We ran LDA on PbCdS2 (P4/mmm) and found that its lattice constant a is 3.969 Å, its lattice parameter c is 5.592 Å, its theoretical density is 7.232 g/cc, its mean NN distance is 2.796 Å and its average distance between S and its 6 nearest neighbours is 2.803 Å.
We ran PBE+D3(BJ) on Cd2PCl (P3m1) and found that its lattice constant a is 4.315 Å, its lattice parameter c is 6.866 Å, its theoretical density is 4.367 g/cc, its mean NN distance is 2.546 Å and its mean interlayer spacing ⟨d⟩ is 6.866 Å.
When gamma-MoC is calculated with PBE, the lattice constant a is 2.918 Å, the lattice parameter c is 2.826 Å, the theoretical density is 8.603 g/cc, the mean NN distance is 2.199 Å and the minimum nearest-neighbour distance is 2.199 Å. When it is measured, a = 2.901, c = 2.786 Å (hexagonal, diffraction database reference) and the density is 8.7 g/cm³ (γ, hexagonal).
We ran PBEsol on tetragonal PbTiO3 (P4mm) and found that its lattice constant a is 3.876 Å and its lattice parameter c is 4.186 Å. Experiment gives PbTiO3 (P4mm) a = 3.903, c = 4.152 Å (tetragonal perovskite).
We ran r2SCAN on CaZnBiF (P4/nmm) and found that its lattice constant a is 4.225 Å, its lattice parameter c is 9.330 Å, its theoretical density is 6.647 g/cc, its mean NN distance is 2.596 Å and its minimum nearest-neighbour distance is 2.409 Å.
We ran PBE+D3(BJ) on TaSnSe4 (P-3m1) and found that its lattice constant a is 3.646 Å and its lattice parameter c is 12.15 Å.
When S substituting for F in rocksalt RbF (Fm-3m) (1 in 16) is calculated with PBEsol, the lattice constant a is 5.689 Å, the average distance from the impurity site to the 6 nearest atoms is 3.058 Å and the change in average atomic volume is 4.352 %.
We ran PBEsol on SiGe (Pmma) and found that its lattice constant a is 3.924 Å, its b lattice parameter is 3.934 Å and its lattice parameter c is 5.554 Å.
We ran PBEsol on Rb2SrZnF6 (P4/mmm) and found that its lattice constant a is 4.519 Å, its lattice parameter c is 8.593 Å, its theoretical density is 4.145 g/cc, its mean NN distance is 2.288 Å and its average distance between Sr and its 6 nearest neighbours is 2.307 Å.
When Cu substituting for Fe in VFeB2 (Amm2) (1 in 7) is calculated with PBE, the lattice constant a is 2.942 Å, the b lattice parameter is 3.028 Å, the lattice parameter c is 7.786 Å, the average distance from the impurity site to the 7 nearest atoms is 2.249 Å and the change in average atomic volume is 0.617 %.
When GeSb2Se2Te2 (R3m) is calculated with rev-vdW-DF2, the lattice constant a is 4.165 Å, the lattice parameter c is 39.90 Å, the theoretical density is 6.061 g/cc, the mean NN distance is 2.879 Å and the mean interlayer spacing ⟨d⟩ is 13.30 Å.
When MgAl (R-3m) is calculated with PBEsol, the lattice constant a is 3.010 Å, the lattice parameter c is 14.62 Å, the theoretical density is 2.228 g/cc, the mean NN distance is 2.993 Å and the minimum nearest-neighbour distance is 2.993 Å.
We ran PBE on Ga5AlN6 (Cm) and found that its lattice constant a is 11.80 Å, its b lattice parameter is 3.203 Å and its lattice parameter c is 7.610 Å.
We ran r2SCAN on Pb substituting for Sb in Cu2Sb (P4/nmm) (25% Pb) and found that its lattice constant a is 3.998 Å, its lattice parameter c is 6.145 Å, its average distance from the impurity site to the 9 nearest atoms is 2.811 Å and its change in average atomic volume is 1.321 %.
When Si substituting for Al in beta-NiAl (1 in 16) is calculated with PBE, the lattice constant a is 2.887 Å, the average distance from the impurity site to the 8 nearest atoms is 2.438 Å and the change in average atomic volume is -0.590 %.
When Te substituting for Sb (site 2 of 5) in In2Ga4PSb5 (Pm) (1 in 10) is calculated with PBE, the lattice constant a is 7.654 Å, the b lattice parameter is 4.452 Å, the lattice parameter c is 10.86 Å, the average distance from the impurity site to the 4 nearest atoms is 2.837 Å and the change in average atomic volume is 1.243 %.